According to r²SCAN, cerium ruthenium silicide (CeRu2Si2) (No. 139) has an incompressibility of 138 GPa. At the r2SCAN+rVV10 level, cesium indium iodide (CsInI2) (No. 38) shows a formation energy per atom of -1.1 eV atom⁻¹. According to GGA-PBEsol, Ca3SmMgCu (F-43m) has a f → unoccupied band transition energy within Hubbard-I of 5.5 eV. At the r²SCAN level, EuNiIr (Cmcm) shows a D_calc of 13.04 g/cc, a decomposition energy (negative if stable) of 44 meV/atom, an E_coh of 5.04 eV atom⁻¹ and a density of states at the Fermi level of 1.06 per eV per atom. At the GGA-PBE level, Rb2Ca2O13 (No. 6) shows a largest local moment of 0.31 μ_B, a magnetisation μ0M of 0.00 T, an unsigned degree of spin polarisation at EF of 42 % and an energy advantage of parallel spin alignment over the best alternative arrangement of -4 meV per magnetic atom. At the r²SCAN level, La2Fe2Si2N (C2/m) shows a D_calc of 6.00 g/cc, a decomposition energy (negative if stable) of 69 meV/atom, an E_coh of 5.23 eV atom⁻¹ and a density of states at the Fermi level of 0.38 per eV per atom. At the r²SCAN level, protactinium nickel boride (Pa3Ni20B6) (No. 225) shows a cell volume per atom of 11 Å3/atom. According to GGA-PBE, barium chromium molybdenum fluoride (Ba2CrMoF6) (No. 139) has a formation energy per atom of -2.1 eV atom⁻¹. At the r²SCAN level, hafnium cobalt boride (Hf3CoB2) (No. 38) shows a magnetic moment per atom of 0.0 μ_B/atom. According to r²SCAN, barium zinc aluminum silicide (Ba2ZnAlSi2) (No. 187) has a magnetic moment per atom of 0.0 μ_B/atom. According to r2SCAN+U, schafarzikite-type NiSb2O4 has a cell volume per atom of 15 Å3/atom. In the lab, it shows a volume of 14.79 Å³/atom (diffraction). According to HSE, Ba2P7Te (No. 12) has a calculated direct band gap of 1.90 eV. According to r2SCANh, lithium titanium oxide (Li4Ti3O8) (No. 12) has a formation energy per atom of -2.9 eV atom⁻¹. At the r2SCAN+U level, manganese uranium titanium oxide (MnUTiO6) (No. 149) shows a formation energy per atom of -2.9 eV atom⁻¹. According to r²SCAN, calcium cobalt technetium oxide (Ca2CoTcO5) (No. 62) has a largest local moment of 2.29 μ_B, a magnetisation μ0M of 0.00 T and an energy advantage of parallel spin alignment over the best alternative arrangement of -132 meV per magnetic atom. According to GW (G₀W₀@r2SCAN), KBrF6 (R-3m) has a calculated E_gap of 7.1 eV. At the HSE level, enargite-type copper(I) tetrathiophosphate shows a formation energy per atom of -0.4 eV atom⁻¹. At the r2SCAN+U level, potassium manganate(V) (No. 121) shows a first-stage gravimetric O2 release capacity of 6.8 %. At the r²SCAN level, cesium silver fluoride (Cs2Ag2F13) (No. 2) shows a largest local moment of 0.76 μ_B, a magnetisation μ0M of 0.04 T and an energy advantage of parallel spin alignment over the best alternative arrangement of 0.0 meV per magnetic atom. According to r2SCAN+rVV10, cesium lithium manganese antimonide (CsLiMn2Sb2) (No. 99) has a magnetic moment per atom of 0.0 μ_B/atom. According to r²SCAN, zinc aluminum selenide (No. 6) has a formation energy per atom of -0.9 eV atom⁻¹. At the r2SCAN+rVV10 level, rubidium lutetium selenide (RbLuSe2) (No. 166) shows a formation energy per atom of -2.0 eV atom⁻¹. According to r2SCAN+U, lithium cobalt oxide (Li3CoO4) (No. 65) has a magnetic moment per atom of 0.0 μ_B/atom. At the r²SCAN level, tantalum manganese iron boride (Ta4MnFeB4) (No. 128) shows a cell volume per atom of 11 Å3/atom. At the PET-OMAD, Reuss's bound at 300 K (on a structure that the potential relaxed and DFT didn't) level, MgB2C2 (No. 58) shows a Reuss bulk modulus at 300 K from a machine-learning interatomic potential of 130 GPa. According to AFQMC on cohesion (against r2SCAN+rVV10), cesium thallium oxide (CsTlO2) (No. 166) has a ΔE_coh (AFQMC − DFT) of -0.11 eV atom⁻¹. According to DD-r2SCANH with spin-orbit coupling, silver zirconium fluoride (Ag6ZrF14) (No. 12) has a difference between the lowest direct and fundamental band gaps (E_dir − Eg) in DD-r2SCANH of 0.08 eV. At the r²SCAN level, potassium sodium thallium fluoride (K2NaTlF6) (No. 225) shows a formation energy per atom of -2.6 eV atom⁻¹. According to GGA-PBE, lanthanum manganese iodide (La3MnI3) (No. 11) has a D_calc of 5.48 g/cc, a decomposition energy (negative if stable) of 70 meV/atom, an E_coh of 3.79 eV atom⁻¹ and a density of states at the Fermi level of 0.79 per eV per atom. At the HSEsol level, BaZnS2 (P3121) shows a calculated direct band gap of 3.85 eV, a D_calc of 4.20 g/cc and a decomposition energy (negative if stable) of 60 meV/atom. According to r²SCAN, the V-Ga compound VGa (No. 51) has a largest local moment of 1.81 μ_B, a magnetisation μ0M of 0.00 T, an unsigned degree of spin polarisation at EF of 0.0 % and an energy advantage of parallel spin alignment over the best alternative arrangement of -64 meV per magnetic atom. At the r²SCAN level, SnNF (No. 129) shows a cell volume per atom of 13 Å3/atom.